First-principles data

Compound & Space group & System & Theory & Remark & Result & experimental value \\
\hline
lead telluride & Fm-3m & at 4 gigapascals & r²SCAN & - & mean atomic volume 32.2 Å³ per atom & PbTe (Fm-3m) at ambient pressure: volume 29.18 Å³/atom (diffraction) \\
Ru$_{3}$Co & R-3m & keeping the CoCu$_{3}$ lattice & PBE & - & electronic DOS in a window of about ±0.2 eV centered on the Fermi energy 1.186 states/eV per atom; ⟨v$_{F}$⟩ 4.719 10⁵ m/s & - \\
CdO & F-43m & +2% biaxial strain in the (110) plane, other dimensions held & LDA & without LO-TO splitting & ω$_{max}$(Γ) 330 cm-1 & unstrained CdO (rocksalt, Fm-3m): highest zone-centre phonon 262 cm⁻¹ (infrared measurements) \\
Zr3Cu & Pm-3m & -1.5% uniaxial strain along [111], other dimensions held & PBE & - & calculated bandgap 0.00 eV & - \\
CoNiRu & Imm2 & - & PET-OMat-S (machine-learned potential) & - & compression modulus 204 GPa & - \\
indium gallium aluminum oxide (In$_2$GaAlO$_6$) & R3, #146 & +2% uniaxial deformation along [0001] & MACE-MPA-0+D3(BJ) (machine-learned potential) & - & mean atomic volume 10.9 Å³ per atom & - \\
Hf4TiC2N3 & R3m & +0.75% uniaxial strain along [0001] & r²SCAN & - & calculated bandgap 0.00 eV & - \\
cubic perovskite CaSnO3 & Pm-3m & at 4 GPa & r²SCAN & - & a-axis lattice constant 3.994 Å; mass density 5.390 g cm⁻³; mean nearest-neighbour distance 2.162 Å; mean Ca-site bond distance (CN = 12) 2.824 Å & CaSnO3 (Pm-3m) at ambient pressure: a = 3.8 Å (diffraction); CaSnO3 (perovskite type, Pnma) at ambient pressure: density 5.572 g/cm³ (X-ray cell volume) \\
fcc gold & - & - & r²SCAN & - & elastic stiffness c44 26.99 GPa; Poisson's ratio (Voigt–Reuss–Hill average) 0.441; polycrystalline P-wave velocity 3.114 km/s; transverse wave speed c$_{T}$ in a polycrystalline solid 1.012 km/s; θ$_{D}$^el 132.0 K & C44 42 GPa (cubic, single crystal, 296.5 K), Poisson's ratio 0.42 (fcc, as drawn), longitudinal speed of sound 3.24 km/s (polycrystal, 295 K), transverse speed of sound 1.2 km/s (approximate), Debye temperature 162 K (calorimetric, limit T to 0 K) \\
In$_{3}$Cu$_{2}$ & C2/m & - & PBEsol & - & a-axis lattice constant 5.598 Å; cell length b 3.208 Å; c lattice constant 10.70 Å; mass density 8.267 g cm⁻³; mean nearest-neighbour distance 2.711 Å; lattice parameter β (conventional cell) 99.77 deg & - \\
SrZrO3 & I4/mcm & on the lattice of SrTiO3 & PBE & - & calculated bandgap 4.02 eV & - \\
Zn$_{5}$Pr & P6/mmm & - & MACE-MPA-0 (machine-learned potential) & - & E$_{form}$ -0.30 eV/atom & - \\
Ge$_{5}$Si & P-3m1 & -2% isotropic strain within the (0001) plane & r²SCAN & - & a-axis lattice constant 3.884 Å; c lattice constant 19.75 Å; mass density 5.036 g cm⁻³; mean nearest-neighbour distance 2.398 Å; shortest bond length from Si to its first coordination sphere 2.384 Å; largest Si–ligand distance in the first coordination shell 2.404 Å & - \\
HfTaMoSi6 & P2 & - & AM05 & - & electronic DOS in a window of about ±0.2 eV centered on the Fermi energy 0.281 states/eV per atom & - \\
CoMnCaP$_{2}$ & I-4m2 & - & PBE & - & electronic DOS in a window of about ±0.2 eV centered on the Fermi energy 0.431 states/eV per atom & - \\
Zn$_{3}$Mo & Pm-3m & - & PBE & without LO-TO splitting & ω$_{max}$(Γ) 239 cm-1 & - \\